| crystal | space group | case | functional | remark | result | observed |
|---|---|---|---|---|---|---|
| cubic calcium difluoride | - | neutral oxygen interstitial defect (Oᵢ), 24-atom cell | HSE06+D3(BJ) | - | calculated widest band gap in the vicinity of the Fermi level 6.178 eV; calculated occupied-unoccupied gap 6.178 eV | undoped CaF2 (Fm-3m): band gap = 12.5 eV |
| Al₂InBP₄ | P3m1 | neutral vacant aluminum site (Vac_Al) (site 1 of 2), 32-atom cell | HSE06 hybrid DFT | - | calculated widest band gap in the vicinity of the Fermi level 0.289 eV; calculated occupied-unoccupied gap 0.000 eV | - |
| InGaSe2 | P3m1 | neutral Ga-on-In antisite (site 3 of 3), 36-atom cell | HSE06@PBE | - | calculated widest band gap in the vicinity of the Fermi level 1.173 eV; calculated occupied-unoccupied gap 1.173 eV | - |
| Cu2WS4 | - | sheet | DFT (PBEsol) | - | calculated widest band gap in the vicinity of the Fermi level 1.615 eV; calculated occupied-unoccupied gap 1.615 eV | - |
| beta-Si3N4 | P63/m | neutral Si vacancy, 28-atom cell | WC | doubtful: the moment doesn't fit the electron count, so bands are partly filled on this k-mesh | calculated widest band gap in the vicinity of the Fermi level 3.192 eV; calculated occupied-unoccupied gap 0.000 eV | undoped Si3N4 (amorphous): band gap = 5.0 eV (approximate value) |
| Ge₃Si₃N₈ | Pm | neutral vacant germanium site (Vac_Ge) (site 3 of 3), 28-atom cell | HSEsol | - | calculated widest band gap in the vicinity of the Fermi level 2.919 eV; calculated occupied-unoccupied gap 0.000 eV; total spin magnetic moment of the cell 4 μB; maximum local spin moment 0.785 μB | - |
| Si₂SnGeO₈ | Cmm2 | neutral vacant oxygen site (Vac_O) (next to 1 Ge, 1 Si and 1 Sn), 24-atom cell | HSE03 | - | calculated widest band gap in the vicinity of the Fermi level 2.895 eV; calculated occupied-unoccupied gap 2.895 eV | - |
| ZnCdSSe | P3m1 | neutral vacant cadmium site (Vac_Cd), 36-atom cell | revPBE | - | calculated widest band gap in the vicinity of the Fermi level 1.707 eV; calculated occupied-unoccupied gap 0.000 eV | Cd0.5Zn0.5S0.5Se0.5 (wurtzite, P63mc): band gap = 2.43 eV (film, 300 K, optical transmission) |
| MnCd₄S₅ | Cm | - | HSE06 hybrid DFT | - | calculated widest band gap in the vicinity of the Fermi level 1.796 eV; calculated occupied-unoccupied gap 1.796 eV; maximum local spin moment 4.492 μB | - |
| MgZnO2 | Pmn21 | Ag substituting for Zn, 1 in 8 | HSE06+D3(BJ) | - | calculated widest band gap in the vicinity of the Fermi level 1.855 eV; calculated occupied-unoccupied gap 1.104 eV; total spin magnetic moment of the cell 1 μB; maximum local spin moment 0.384 μB | MgZnO2 (alloy, P63mc): band gap = 4.5 eV (film) |
| AlP | Imm2 | Se substituting for P, under -1% of biaxial strain in the (110) plane, 1 in 16 | r2SCAN meta-GGA | - | calculated widest band gap in the vicinity of the Fermi level 1.648 eV; calculated occupied-unoccupied gap 0.000 eV | undoped AlP (zincblende, F-43m): band gap = 2.45 eV (298 K, indirect) |
| RbNaH2O2 | Pm | neutral O vacancy (5-fold site), under +1% of biaxial strain in the (001) plane (on the ordered crystal's own axes), 36-atom cell | DFT (PBE) | - | calculated widest band gap in the vicinity of the Fermi level 2.795 eV; calculated occupied-unoccupied gap 2.795 eV | - |